According to DFT (LDA), ordered Si0.5Sn0.5 (P-6m2) has a bulk modulus B of 66 GPa.
According to DFT-PBEsol, L12 Ir3Nb has a bulk modulus B of 349 GPa.
According to DFT-PBE, chernovite-(Y) (yttrium arsenate) (-0.8% axial strain in the [100] direction) has a strain energy Es of 0.601 meV atom⁻¹ and an axial stress under uniaxial loading (tensile positive) of -1.553 GPa.
At the DFT-PBE level, Al2Ga2NSb3 (Pm) shows a DOS within ~0.2 eV of EF of 0.208 states/eV per atom.
According to PBE+D3(BJ), Mo3TaS6Se2 (Imm2) (-2% axial strain in the [100] direction) has a first-shell S bond distance (max.) of 2.449 Å and an average strain perpendicular to the loading direction of 0.345 %.
According to DFT-r2SCAN, Cs3Cl2Br (Immm) (-2.4% uniaxial strain along [100]) (remark: doubtful) has a reciprocal of the direction-averaged inverse hole effective mass of 1.648 m₀.
At the DFT-PBE level, BiGaO4 (P3_121) shows a me* of 0.40 m₀.
According to PET-MAD-S 1.6 (machine-learned potential), BAl3N4 (Pm) has a heat of formation of -1.36 eV/atom.
At the WC level, NbRuBa2O6 (P4/mmm) (+3% axial strain in the [110] direction) shows a DOS within ~0.2 eV of EF of 0.332 states/eV per atom, an electron spin polarization in an energy window around EF of -19.93 % and a max. atomic spin moment ms of 0.733 Bohr magnetons.
According to r2SCAN+rVV10, AlB2N2P (Amm2) has a computed Eg (direct) of 1.152 eV.
At the DFT-PBE level, a sheet of WSTe (+0.5% biaxial strain in its plane) (remark: without LO-TO splitting) shows a highest Γ-point phonon frequency of 381 cm^-1.
At the DFT-r2SCAN level, cubic K2SiF6 (Fm-3m) (+3% uniaxial strain along [111], other dimensions held) shows a strain energy Es of 1.554 meV atom⁻¹ and an axial stress under uniaxial loading (tensile positive) of 1.114 GPa.
According to DFT (LDA), antimony trisulfide (P-3m1) has a polycrystalline shear modulus in the Voigt-Reuss-Hill approximation of 19.78 GPa, an aggregate Young's modulus Y (VRH) of 51.42 GPa, a C11 of 99.84 GPa, a C12 of 35.07 GPa and a C13 of 23.42 GPa.
According to rev-vdW-DF2, Ga4ScYN6 (Cm) ((001) plane strained biaxially by +1.2%) has a me* of 0.41 m₀.
According to DFT-PBE, FeSc2LaO6 (R3) has a heat of formation of -2.86 eV/atom.
According to SevenNet-l3i5 (machine-learned potential), ScLaInAlO6 (R3) has a lowest zone-centre optic mode frequency (negative when imaginary) of 114.6 cm^-1.
At the DFT-r2SCAN level, ditungsten carbide (P-31m) ((0001) plane strained biaxially by +1.5%) shows a DOS within ~0.2 eV of EF of 0.565 states/eV per atom, a strain energy Es of 8.535 meV atom⁻¹ and a mean in-plane stress (negative in compression) of 6.907 GPa.
At the HSE06@PBE level, Ta3NaO8 (Pmmn) (+2.4% axial strain in the [010] direction) shows a computed Eg (direct) of 5.083 eV.
According to DFT-PBEsol, SnC2O6 (C2) has a reciprocal of the direction-averaged inverse hole effective mass of 2.071 m₀.
According to HSE06@PBE, ordered Mg0.5Zn0.5O (P4mm) (-0.75% axial strain in the [001] direction) has a computed Eg (direct) of 4.651 eV. In the lab, Mg0.5Zn0.5O (alloy, P63mc) shows a band gap of 4.5 eV (film).
According to TPSS, Cd2SnSeTe2 (P-3m1) has a DOS within ~0.2 eV of EF of 0.156 states/eV per atom.
At the PBE+SOC level, cubic RbPbI3 (Pm-3m) shows a lowest zone-centre optic mode frequency (negative when imaginary) of -31.43 cm^-1.
According to DFT-PBEsol, α-tin (Fd-3m) has a polycrystalline shear modulus in the Voigt-Reuss-Hill approximation of 21.86 GPa, an aggregate Young's modulus Y (VRH) of 55.87 GPa, a C11 of 62.32 GPa, a C12 of 31.69 GPa, a C44 of 27.74 GPa and a Poisson's ratio (Voigt–Reuss–Hill average) of 0.278. Experimentally, Sn (Fd-3m) has a C11 of 69 GPa (inelastic neutron scattering), a C12 of 29.3 GPa (gray tin) and a C44 of 36.2 GPa (inelastic neutron scattering). Experimentally, Sn (I41/amd) has a shear modulus of 20.8 GPa and a Poisson's ratio of 0.33 (293 K, annealed). Experimentally, Sn (tetragonal, I41/amd) has a Young's modulus of 49.9 GPa.
According to DFT-PBE, AlInO3 (R3c) (+1% (10-10) biaxial strain, out-of-plane dimension fixed) (remark: doubtful) has a reciprocal of the direction-averaged inverse hole effective mass of 2.597 m₀.